DFT results

Crystal, Space group, Case, Functional, Remark, Result, experiment
rhombohedral Pd9S16Se8Ti12, R-3m, (0001)-oriented surface, r2SCAN meta-GGA, -, work function 5.09 eV, -
orthorhombic Bi2Ti2O7 (bismuth pyrotitanate), Ima2, (121)-oriented surface, r2SCAN meta-GGA, -, specific surface energy 0.74 J/m2, -
monoclinic Nb2O7Sn2, C2/c, -, HSE06 hybrid DFT, -, calculated energy band gap 1.77 eV, "Nb2O7Sn2 (pyrochlore, cubic, Fd-3m): band gap = 2.22 eV (powder, UV-vis diffuse reflectance)"
cubic Rh7Sn, Fm-3m, (111)-oriented surface, r2SCAN meta-GGA, -, specific surface energy 1.85 J/m2, -
Mg2PN3, Cmc21, -, r2SCAN meta-GGA, -, total magnetic moment per atom 0.00 μB per atom, -
orthorhombic MoO7Te2, Pmn21, -, r2SCAN+rVV10, -, exfoliation energy 36.7 meV Å⁻², -
monoclinic Co3Mn3Ni8O16, C2/m, -, r2SCAN+U, -, rigidity modulus 87 GPa; E 225 GPa, -
orthorhombic O7Pu2Sr3, Cmc21, -, r2SCAN+rVV10, the magnetic order is undecided, total magnetic moment per atom 0.67 μB per atom, -
monoclinic Ge2N4Si, P21/m, -, r2SCAN meta-GGA, -, rigidity modulus 100 GPa; E 259 GPa, -
Pb2TaF9, P213, -, r2SCAN+rVV10, -, formation enthalpy -3.03 eV per atom, -
trigonal S9Sc8Se3Tl, P-3m1, -, r2SCAN meta-GGA, -, formation enthalpy -1.98 eV per atom, -
rhombohedral AlGaO3, R-3, (0001)-oriented surface, the study of adsorption in HSE06+D4 (starting from r2SCAN's structures), -, adsorption energy ΔE_F calculated with HSE06+D4 1.39 eV, -
RbCuZrS3, Pnma, -, r2SCAN meta-GGA, -, total magnetic moment per atom 0.00 μB per atom, -
tetragonal Ca3MgTe4, I4/mmm, -, r2SCAN+rVV10, -, formation energy ΔE_cp relative to the most competing phases 39 meV per atom, -
monoclinic In3Rh3Sn, P21/m, -, r2SCAN meta-GGA, -, rigidity modulus 59 GPa; E 155 GPa, -
hexagonal MoO18Zr17, P-62m, -, r2SCAN meta-GGA, -, theoretical density 6.95 g/cm3; cohesion energy 7.05 eV per atom; total density of states (TDOS) at E_F 0.204 per eV per atom, -
rhombohedral Tm(HCO2)3 (thulium formate), R3m, (11-20)-oriented surface, band alignment in G0W0 (on r2SCAN's bands), 4f levels left out, "G₀W₀ ionization energy (IE) of the lowest-energy facet 8.38 eV; EA (G0W0, most stable surface) 0.90 eV", -
orthorhombic B2C4CrTi2V3, Amm2, -, DFT (PBEsol), -, formation enthalpy -0.72 eV per atom, -
monoclinic Al4F25H7Li20, Cm, -, "a search for hops corrected in HSE06 (with a learned potential, which alone relaxed some or all structures)", -, V_Li diffusion barrier E_mig for transport in all three directions at the HSE06 level 1.03 eV, -
orthorhombic CoRb5Se4, Cmc21, (110)-oriented surface, r2SCAN+rVV10, -, ionisation energy 2.95 eV, -
stannite-type Cu2GeHgS4, -, -, r2SCAN meta-GGA, -, total magnetic moment per atom 0.00 μB per atom, -
orthorhombic BF8Sb, Cmcm, "scheme: MBD-FI, parts: molecules", HSE06 without dispersion (on r2SCAN+rVV10's structures), -, "E_latt (HSE06, no vdW correction) -14.7 kJ/mol", -
tetragonal BaO2TeZr, P4mm, H(i), "r2SCAN, against HSE06's band edges", -, donor ionisation energy (E_C − E_D) 0.49 eV; acceptor level above the VBM 0.91 eV; deepest defect level measured from the nearest band edge 0.49 eV; formation energy of H_i⁺ at the VBM 0.26 eV, -
Ti2SnO6, I41/amd, -, r2SCAN+U, -, bulk modulus 189 GPa, -